Computed values

PBEsol gives a (10-10) slab of Ca2Mg3Ir intermetallic (space group P6_3/mmc) (5.1 Å film) a surface energy per unit area of 0.75 J m-2.

SCAN+rVV10 predicts that a (100) slab of yttrium scandium zirconium antimonide YSc2ZrSb2 (space group I4mm) (8.3 Å film) (remark: doubtful: it includes the strain energy of another functional's geometry) has a surface energy per unit area of 1.36 J m-2.

r²SCAN predicts that a neutral Ni vacancy (site 2 of 5) in TaMnNi14 (space group P4/mmm) (32-atom cell) has a density of states N(E) averaged over approximately E_F ± 0.4 eV of 0.939 states/eV per atom, a spin polarisation in the vicinity of the Fermi level of -53.32 %, a cell spin magnetic moment of 20.37 μ_B and a largest local magnetic moment (spin contribution) of 3.607 μ_B.

HISS predicts that a (11-20) slab of cadmium zinc selenide Cd2ZnSe3 (space group P3m1) (10.5 Å film) has a calculated direct gap E_g,dir of 2.623 eV. When bulk Cd2ZnSe3 (alloy, P63mc) is measured, the band gap is 1.99 eV (295 K, photoluminescence).

rVV10 predicts that a neutral S-site vacancy in SSeZr (space group P2/m) (24-atom cell, from the pure elements) has a formation enthalpy of 3.33 eV.

HSE06 gives V5RhPt4 intermetallic (space group P4/mmm) a density of states N(E) averaged over approximately E_F ± 0.4 eV of 0.544 states/eV per atom.

LDA gives the lithium gold hydride LiAuH2 (space group R-3m) (remark: doubtful: it includes the strain energy of another functional's geometry) a formation energy per atom of -0.32 eV/atom.

HSE06 predicts that LaYMg4Cd2 intermetallic (space group P4/mmm) has a density of states N(E) averaged over approximately E_F ± 0.4 eV of 0.375 states/eV per atom, a G_H of 26.95 GPa, a VRH Young's modulus of 67.12 GPa, a single-crystal elastic constant C11 of 86.91 GPa, a single-crystal elastic constant C12 of 14.56 GPa and a single-crystal elastic constant C13 of 32.09 GPa.

PBEsol predicts that a neutral Al vacancy (site 2 of 2) in Sc12ZrAl3 (space group P4/mmm) (32-atom cell) has a density of states N(E) averaged over approximately E_F ± 0.4 eV of 1.436 states/eV per atom.

HSE06 gives GaPb7S4Te4 (space group P1) (far pair) (remark: doubtful: it includes the strain energy of another functional's geometry) a pair interaction energy E_int (negative values indicate attraction) of -0.360 eV.

PBEsol predicts that a (010) slab of Ca7Pd2Au2 intermetallic (space group Imm2) (22.9 Å film) has a work function of 3.09 eV.

r²SCAN gives the (10-10) surface of Ti2V4W3 (space group P-3m1) (11.3 Å film) (remark: doubtful: a missing or small moment may come from starting with too little spin, or none) a surface energy per unit area of 3.01 J m-2.

r²SCAN predicts that a neutral La-on-Sc antisite defect in Ge2La2NSc2 (space group I4/mmm) (35-atom cell, from the pure elements) has a formation enthalpy of 1.76 eV.

r²SCAN gives a Co substitutional on Sn in rock salt tin(II) selenide (3.7% Co) (remark: doubtful: the moment doesn't fit the electron count, so bands are partly filled on this k-mesh) a calculated ε(lowest unoccupied) − ε(highest occupied) of 0.000 eV.

PBEsol gives the neutral As self-interstitial in indium gallium aluminum arsenide InGa2Al3As6 (space group Pmm2) (24-atom cell, from the pure elements) a formation enthalpy of 2.68 eV.

PBEsol predicts that a (001) slab of yttrium hafnium oxide Y2HfO5 (space group Cmcm) (16.1 Å film) has a valence band maximum below the vacuum level of 4.41 eV.

PBEsol gives a neutral S-on-Hg antisite defect (next to 4 S) in Cd5Hg2S6Se (space group Imm2) (28-atom cell, from the pure elements) (remark: doubtful: the cell, or its vacuum, may be too small for this result) a formation enthalpy of 1.78 eV.

PET-OMat-S (machine-learned potential) gives the samarium rhodium germanide SmRh2Ge2 (space group I4/mmm) an atomic volume of 18.2 A^3/atom.

LDA gives a (010) slab of Mg6InGa5 intermetallic (space group C2/m) (6.4 Å film) (remark: doubtful: it includes the strain energy of another functional's geometry) a surface energy per unit area of 0.90 J m-2.

PBEsol predicts that an As substitutional on O (next to 2 Mo and 1 Zn) in zinc molybdenum oxide Zn2Mo3O8 (space group P6_3mc) (1 in 16) (remark: doubtful: the reference from which the result counts may be unsound) has a substitution energy of 5.36 eV.

optB88-vdW predicts that a (100) slab of sodium palladium selenide Na2PdSe2 (space group Cmc2_1) (3.7 Å film) has a valence band maximum below the vacuum level of 4.22 eV.

r²SCAN predicts that a Si substitutional on Ga in Fe2NiGa intermetallic (space group I4/mmm) (1 in 9) (remark: doubtful: it includes the strain energy of another functional's geometry) has a substitution energy of -0.54 eV.

AM05 predicts that Rb2TeBr2Cl2I2 (space group C2/m) (remark: doubtful: it includes the strain energy of another functional's geometry) has a mixing energy relative to Rb2TeBr4I2 and Rb2TeCl4I2 in the I4/m structure of 0.749 meV/atom.

AM05 gives a neutral La-site vacancy (next to 10 Pt and 8 Zn) in La2Pt5Zn5 intermetallic (space group Pmmm) (24-atom cell, from the pure elements) (remark: doubtful: it includes the strain energy of another functional's geometry) a formation enthalpy of 5.54 eV.

HSE06 gives a neutral Mo-site vacancy (site 1 of 4) in TaMo3 intermetallic (space group P4/mmm) (32-atom cell, Ta-rich) (remark: doubtful: it includes the strain energy of another functional's geometry) a formation enthalpy of 3.74 eV.

r²SCAN predicts that an In substitutional on Pd (site 1 of 4) in VPd9Al2 intermetallic (space group P4/mmm) (1 in 36) has a density of states N(E) averaged over approximately E_F ± 0.4 eV of 0.612 states/eV per atom, a spin polarisation in the vicinity of the Fermi level of 21.97 %, a cell spin magnetic moment of 5.036 μ_B and a largest local magnetic moment (spin contribution) of 1.603 μ_B.

r²SCAN gives CaMgAu5 intermetallic (space group I-4m2) a density of 12.82 g/cc, a ⟨d_NN⟩ of 2.812 Å, a lattice parameter a of 7.114 Å, a c of 5.369 Å and a mean bond length at the Au site for 10-fold coordination of 2.921 Å.

HSE06 predicts that AlIn5PSb5 (space group P1) has a calculated max. energy gap near E_F of 0.448 eV and a calculated ε(lowest unoccupied) − ε(highest occupied) of 0.448 eV.

DD-RSH-CAM predicts that a neutral H interstitial in V2O5 (space group Cc) (28-atom cell) has a cell spin magnetic moment of 1 μ_B and a largest local magnetic moment (spin contribution) of 1.077 μ_B.

r²SCAN gives a (010) film of Ta3Mo2Rh (about 13 Å thick ({110} on the underlying cubic axes), with Mn for the outermost Mo) a calculated energy gap of 0.00 eV.

evGW0@r2SCAN gives B2BaGa2O7 (space group Cmcm) a calculated max. energy gap near E_F of 6.955 eV and a calculated ε(lowest unoccupied) − ε(highest occupied) of 6.955 eV.

r2SCAN+rVV10 gives a neutral Mg-site vacancy in magnesium vanadium oxide Mg2VO3 (space group Immm) (48-atom cell) (remark: doubtful: the moment doesn't fit the electron count, so bands are partly filled on this k-mesh) a cell spin magnetic moment of 0.535 μ_B and a largest local magnetic moment (spin contribution) of 2.265 μ_B.